Task: estimate the GGA-PBEsol result for hexagonal LiNbNCl (No. 187).
Answer: average volume per atom 13.1 A^3/atom

Task: estimate the GGA-PBEsol result for rhombohedral IrAgCd4Al2 intermetallic (No. 160).
Answer: average volume per atom 19.3 A^3/atom

Q: What does r²SCAN give for tetragonal MnSn2 intermetallic (No. 140) (remark: doubtful)?
A: The average volume per atom is 21.3 A^3/atom.
As measured, it has a volume of 20.13 Å³/atom (diffraction).

Task: estimate the GGA-PBE result for Sc3LaO6 (R3).
Answer: average volume per atom 13.0 A^3/atom